Simulation summary

We ran PBEsol on SnO2 (space group P6222) and found that its mean atomic volume is 22.5 Å3/atom. When SnO2 (P42/mnm) is measured, the volume is 11.92 Å³/atom (diffraction).